Computed values

Formula & Symmetry & System & observed & Theory & Remark & Result \\
\hline
In2GaSb3 & P3m1 & neutral In vacancy (site 1 of 2), 24-atom cell & - & r2SCAN & - & average nearest-neighbor outward relaxation at the defect site -0.324 Å; max. displacement of host atoms 0.355 Å \\
Ba₂CuO₃(001) & Immm & 6.5 Å slab & - & MACE-MPA-0 (machine-learned potential) & - & E_surf 0.42 J/m2 \\
MnBi₂Te₄ & R-3m & - & ordered moment 4.04 μB (for Mn, 10 K, neutron powder diffraction) & HSE06 & - & largest on-site spin moment 4.471 μ_B \\
BaSrZrSnO₆ & Pmmm & - & - & rigid-ion Morse (force field) & doubtful: the cell and its end members may not have kept one structure & mixing energy relative to Ba₂ZrSnO₆ and Sr₂ZrSnO₆ in the P4/mmm structure 0.452 meV per atom \\
rhombohedral molybdenum disulfide & - & atomically thin sheet, 2-layer slab & MoS2 (2H monolayer, P63/mmc): ionisation energy 6.02 eV (monolayer, UPS) & HSE06@PBE & doubtful & valence band maximum below the vacuum level 5.54 eV \\
TiSiGe & Fdd2 & - & - & PBE & - & DOS within ~0.2 eV of E_F 0.359 states/eV per atom \\
C (carbon) & - & B_C in a sheet, site fraction 1/32 & - & PBE & - & E_vac − E_F 5.14 eV \\
InAlP₂(11-20) & P3m1 & 14.0 Å slab & - & r2SCAN & - & electron affinity (EA) 3.91 eV \\
cubic perovskite barium zirconate & - & Ta_Zr, doped with 12.5% tantalum & - & r2SCAN & - & a-axis lattice constant 4.193 Å; mean distance between the dopant and its 6 nearest neighbours 2.025 Å; relative variation of the volume per atom -0.945 % \\
CSi₃(100) & Fmm2 & 6.8 Å slab & - & PET-OMat-S (machine-learned potential) & - & E_surf 1.23 J/m2 \\
Sc2In2GaN5 & R3m & - & - & PBE & - & theoretical widest DOS gap near the Fermi level E_F 0.997 eV; theoretical ε(lowest unoccupied) − ε(highest occupied) 0.997 eV \\
Ta₄V & Fmmm & - & - & PBEsol & - & DOS within ~0.2 eV of E_F 1.353 states/eV per atom \\
GeSiCSn & P3m1 & - & - & PBE & - & theoretical electronic band gap 0.00 eV \\
Sr4AlIn3Sn4 & P3m1 & - & - & HSE06 & - & theoretical electronic band gap 0.00 eV \\
Na₂Ag₂STe & P4mm & - & - & PBEsol & - & a-axis lattice constant 4.275 Å; length of lattice vector c 7.228 Å; crystallographic density D_x 5.297 g/cm³; nearest-neighbor distance averaged over all atoms 2.810 Å; average nearest-neighbor distance around S (CN = 9) 2.882 Å \\
zinc blende gallium phosphide & F-43m & - & band gap 2.25 eV (zincblende, 300 K) & HSE06@PBE & - & theoretical widest DOS gap near the Fermi level E_F 2.336 eV; theoretical ε(lowest unoccupied) − ε(highest occupied) 2.336 eV \\
Sc₂AlGaO₆ & R3 & - & - & LDA & - & theoretical widest DOS gap near the Fermi level E_F 4.750 eV; theoretical ε(lowest unoccupied) − ε(highest occupied) 4.750 eV \\
Li₂CuO₂ (lithium cuprate) & Immm & (010)-oriented surface, 7.2 Å slab & - & LDA & - & E_surf 0.77 J/m2 \\
HfNbSe₄ & P2/m & - & - & LDA & - & DOS within ~0.2 eV of E_F 0.418 states/eV per atom \\
Sn₃GeI₈ & R-3m & - & - & LDA & - & electron effective mass m* 0.28 mₑ \\
GaSe & - & sheet, under +2% of biaxial strain in its plane & - & PBEsol & - & electron affinity (EA) 4.14 eV \\
AuIn₂(111) & Fm-3m & 15.1 Å slab & - & PBE & - & DOS within ~0.2 eV of E_F 0.404 states/eV per atom \\
Ru₂RhNiAl₄ & R-3m & V_Ni⁰, 32-atom supercell, elemental reference states & - & PBE & - & formation enthalpy 2.06 eV \\
perovskite potassium nickel trifluoride & Pm-3m & - & - & r2SCAN+rVV10 & - & magnetic moment per atom 0.40 Bohr magnetons per atom \\